Calculated properties

Calculations on Ge1 Mg4 O8 Si1 [P3m1, no. 156] with rigid-ion Morse (force field) yield a K0 of 110 GPa. With DFT-r2SCAN, we obtain for Mo1 Si8 Ti1 Zr2 [Amm2, no. 38] a lattice constant a of 7.215 Å, a cell parameter along the b axis of 3.597 Å, a lattice constant c of 14.23 Å, a crystallographic density Dx of 4.954 g cm⁻³, a mean nearest-neighbor separation of 2.525 Å and a shortest center-to-vertex distance in the Si coordination polyhedron of 2.381 Å. With AM05, we obtain for Mn1 Se1 [F4̄3m, no. 216] (in the ferromagnetic phase) a net magnetic moment μ of 2.29 μB per atom. With DFT-PBE, we obtain for GeSiO4 [Cmmm] (+3.38% shear strain between [001] and [100]) a strain energy of 6.554 meV per atom and a shearing stress (τ) of 6.947 GPa. Calculations on Nb1 O8 V3 [C2/m, no. 12] with DFT-PBE yield a net magnetic moment μ of 0.33 μB per atom. With GFN1-xTB (tight binding), we obtain for zinc-blende SnGe a relative total energy (I4̄m2 phase taken as zero) of 133.6 meV per atom. With DFT-PBE, we obtain for Cd4S3Te [Amm2] (+1% biaxial strain in the (010) plane) a distance from sulfur to the furthest atom in its first coordination sphere of 2.644 Å and a strain along the (010) plane normal of -0.904 %. With PW91, we obtain for Na1 Nb1 O3 [R3m, no. 160] a calculated direct gap Eg,dir of 3.512 eV. Experimentally, Na1 Nb1 O3 (Pbcm) has a smallest direct gap of 4.45 eV (295 K, spectroscopic ellipsometry). Calculations on Ca2LaTaO6 [I4/m] with DFT-PBE yield a crystallographic density Dx of 5.565 g cm⁻³, a mean nearest-neighbor separation of 2.137 Å, a lattice constant a of 5.887 Å, a lattice constant c of 8.542 Å and a La-site bond length averaged over the 6 nearest neighbours of 2.359 Å. Calculations on Mn1 O4 P1 [Cmcm, no. 63] ((001) plane strained biaxially by +2%) with DFT-r2SCAN yield a net magnetic moment μ of 0.67 μB per atom. With PET-OMat-S+D3(BJ) (machine-learned potential), we obtain for ZnHgSTe [Pmm2] (remark: without LO-TO splitting) a maximum zone-center phonon frequency (no LO-TO splitting) of 245 cm-1. With PET-OMat-S (machine-learned potential), we obtain for TaO2F [P42/mmc] (-1.5% biaxial strain in the (001) plane) an average volume per atom of 15.0 Å3/atom. With DFT-PBEsol, we obtain for Ag1 H2 Na1 O2 [Pma2, no. 28] ((010) plane strained biaxially by -1.2%) an average volume per atom of 10.0 Å3/atom. Calculations on Ag1 Ir3 [Cmmm, no. 65] with DFT-PBEsol yield a DOS near EF (about ±0.2 eV) of 1.555 states/eV per atom and an average Fermi velocity of 3.185 10⁵ m/s. With MACE-MPA-0 (machine-learned potential), we obtain for Mo5 N6 Ta1 [C2/m, no. 12] ((001) plane strained biaxially by +1%) a strain energy of 4.420 meV per atom and a ⟨σ∥⟩ (tension positive) of 6.762 GPa. Calculations on Co3 Mg1 O4 [Cm, no. 8] with SevenNet-0 (machine-learned potential) yield a lowest optical phonon frequency at Γ (imaginary shown as negative) of 88.68 cm-1.